ordered Tl3Te1.5S0.5 (P21/c) by r2SCAN → net moment 0.0 μB/atom
Cs3In2Br7 (I4/mmm) by r2SCAN → energy of formation -1.5 eV/atom
VTe (P4/nmm) by r²SCAN+rVV10 → elongation of the equilibrium shape 1, flatness of the equilibrium shape 2.85, share of the equilibrium shape on its main form of face 60 %, mean surface energy of the equilibrium shape 0.33 J/m²
GeVF5 (C2/c) by r2SCAN → density 3.69 g/cm³, energy above competing phases 38 meV/atom, cohesive energy 4.62 eV/atom
C15 CaNi2 (Fd-3m), (111) surface by PET-MAD, on structures that it relaxed and DFT didn't (remark: on (111), O next to Ca, H to Ni) → energy of H2O's fragments side by side by a learned potential, which relaxed the structures -2.34 eV
Sr16Rh8Ta7SbO48 (I4/m) by r2SCAN → hole mass in the heaviest direction 3.27 mₑ, holes' distance to the next band at their edge 0.00 eV, holes' least distance to the next band, among the states near their edge 0.00 eV, distance from the holes' edge to the other spin's 0.00 eV
Sc2RuAl3 (P63/mmc) by PBEsol → net moment 0.0 μB/atom
LaGe(010) (Pnma) by r²SCAN+rVV10 → work function 2.9 eV
Cu6Au (R-3m) by RPBE → adsorption energy of H by RPBE -0.09 eV
CaSnTeO6 (P312) by HSE06 → volume 13 Å³/atom
TiSe3(001) (P21/m) by r²SCAN+D4 → ionization energy 5.1 eV
Lu2CdSe4 (Fd-3m), (311) surface by r2SCAN → surface energy 0.7 J/m2
SrLa2WO7 (P21/c) by r2SCAN → net moment 0.0 μB/atom
Y3Te2 (P-3m1) by r²SCAN+rVV10 → energy of formation -1.2 eV/atom
NaScSi2O6 pyroxene by r2SCAN → shear modulus 64 GPa, Young's modulus 162 GPa
BaSiF6 (R-3m) by an estimate of Ce³⁺'s light (r²SCAN+U ΔSCF and a learned potential's force constants, scaled to measurement) → estimated energy of Ce³⁺'s 5d-4f emission 5.15 eV